## B5P2AsSb2 [P1], P1 order with 44% unlike pairs
HSE06 results
energy difference ΔE with respect to the C2 ordered configuration: 7.408 meV/atom

## trigonal tantalum tungsten molybdenum arsenide TaW$_{4}$MoAs$_{6}$ [P3m1, trigonal]
optB88-vdW results
D(E) averaged from about 0.4 eV below to about 0.4 eV above E$_{F}$: 0.979 states/eV per atom

## orthorhombic CoPd$_{5}$ intermetallic [Cmmm, orthorhombic], at p = 5 GPa
r²SCAN results
distance from Co to its farthest first-shell neighbor: 2.710 Å
volumetric strain: -2.523 %

## ZrIr6Al [P4/mmm], -2% uniaxial strain along [001]
r2SCAN+SOC results
volume per atom: 15 Å³/atom

## orthorhombic Pt$_{2}$Al intermetallic [Pmma, orthorhombic], under biaxial strain of -3% in the (100) plane, other dimensions fixed
r²SCAN results
D(E) averaged from about 0.4 eV below to about 0.4 eV above E$_{F}$: 0.214 states/eV per atom
strain-induced change in total energy: 48.56 meV/atom
mean in-plane stress σ$_{∥}$ (positive = tensile): -19.28 GPa

## trigonal calcium lanthanum selenide CaLa$_{2}$Se$_{3}$ [P-3m1, trigonal]
r²SCAN results
volume per atom: 28 Å³/atom

## chalcopyrite ZnGeP2 [I-42d]
r²SCAN results
hole eff. mass (directional harmonic avg.): 0.233 m0
experimental value: hole mass = 0.5 m_e (260 to 430 K, transport)

## LuGe3 [Cmcm]
PET-MAD-S 1.6 (machine-learned potential) results
volume per atom: 20 Å³/atom

## Fe2AsI [R3m], at 4.5 GPa
rev-vdW-DF2 results
volume per atom: 18 Å³/atom

## orthorhombic Co$_{3}$Cu$_{3}$Sn$_{2}$ intermetallic [Amm2, orthorhombic]
PBEsol results
theoretical E$_{gap}$: 0.0 eV

## orthorhombic Cs$_{2}$UO$_{4}$ (cesium uranate) [Cmmm, orthorhombic]
PBEsol+U results
theoretical direct band gap: 3.044 eV

## tetragonal LaNiGa$_{3}$ intermetallic [I4mm, tetragonal]
AM05 results
remark: doubtful: it includes the strain energy of another functional's geometry
enthalpy of formation: -0.7 eV per atom

## orthorhombic PbZn$_{4}$S$_{3}$Se$_{2}$ [Imm2, orthorhombic]
HSEsol+SOC results
theoretical direct band gap: 2.030 eV

## IrPtAg3Al5 [P4mm], on the lattice of IrPtNi3Al5
r²SCAN results
mean nearest-neighbor separation: 2.520 Å
⟨d$_{NN}$⟩ (Ag site, 14-fold coordination): 2.727 Å

## Cd2HgSnTe4 [P1, no. 1]
GLLB-SC results
hole eff. mass (directional harmonic avg.): 0.406 m0

## AlB2-type chromium diboride
MACE-MPA-0 (machine-learned potential) results
K$_{0}$: 249 GPa
experimental value: bulk modulus = 240.2 GPa (single crystal, 300 K, rectangular parallelepiped resonance)

## tetragonal lithium rhodium silicide LiRhSi$_{2}$ [P4/nmm, tetragonal]
LDA results
remark: doubtful: it includes the strain energy of another functional's geometry
enthalpy of formation: -0.5 eV per atom

## SbInF6 [R-3]
LDA results
remark: doubtful: it includes the strain energy of another functional's geometry
enthalpy of formation: -2.6 eV per atom

## HoCo3B2 [P6/mmm, no. 191]
HISS results
max. atomic spin moment m$_{s}$: 3.724 μ_B
experimental value: HoCo3B2 (phase not stated): ordered moment = 5.08 μB (for Ho, 4.5 K, neutron diffraction)

## NiAg4 [Immm]
HSE06 results
D(E) averaged from about 0.2 eV below to about 0.2 eV above E$_{F}$: 0.294 states/eV per atom

## trigonal titanium manganese chromium oxide TiMnCrO$_{6}$ [P312, trigonal]
SCAN results
remark: not the ground state; doubtful: it includes the strain energy of another functional's geometry
enthalpy of formation: -2.5 eV per atom

## MnFeCo3Ni3 [C2/m]
HSE06 results
total magnetic moment per atom: 1.9 Bohr magnetons per atom

## tetragonal MnFe$_{2}$Ni intermetallic [P4/mmm, tetragonal], -0.8% isotropic strain within the (001) plane
PBEsol results
remark: doubtful
out-of-plane strain ε$_{⊥}$ for the (001) orientation: 0.749 %

## B7N4P3 [I-4m2], +1% uniaxial strain along [100]
PBEsol results
volume per atom: 8 Å³/atom

## tetragonal strontium tin sulfide Sr$_{4}$SnS$_{5}$ [I4/m, tetragonal]
MS-PBEl results
remark: doubtful: it includes the strain energy of another functional's geometry
enthalpy of formation: -1.8 eV per atom

## monoclinic ruthenium gallium oxide RuGaO$_{4}$ [P2$_{1}$/c, monoclinic]
rMS-RPBEl results
total magnetic moment per atom: 0.2 Bohr magnetons per atom

## CuCl$_{2}$ (copper(II) chloride), free-standing 2D crystal, +1.2% in-plane uniaxial strain perpendicular to the shortest lattice vector
LDA results
total magnetic moment per atom: 0.0 Bohr magnetons per atom

## hexagonal N (nitrogen) [P6$_{3}$/mmc, hexagonal], at p = 1.5 GPa
HSE06+BSE results
binding energy E$_{b}$ of the lowest-energy direct exciton: 5.355 eV
spectral position of the lowest-energy bright exciton: 7.270 eV
onset of the high-absorption region (α ≥ 10/μm): 7.109 eV
reflectance R at λ = 589 nm: 3.430 %
optical constant n at 589 nm: 1.455
experimental value: N2 (solid) at ambient pressure: refractive index = 1.22 (at 488 nm, 60 K)

## C12H8AgN5O3 [C2], at 3 GPa
r2SCAN+D3(BJ) results
theoretical direct band gap: 1.684 eV

## rhombohedral barium bismuth fluoride BaBiF$_{6}$ [R-3m, rhombohedral], at p = 8 GPa
SevenNet-l3i5 (machine-learned potential) results
volume per atom: 15 Å³/atom

## orthorhombic Zn$_{4}$SSe$_{3}$ [Amm2, orthorhombic]
SG4 results
theoretical direct band gap: 1.299 eV

## ZrRuCoGa [F-43m]
HSE06 results
remark: doubtful
theoretical direct band gap: 0.373 eV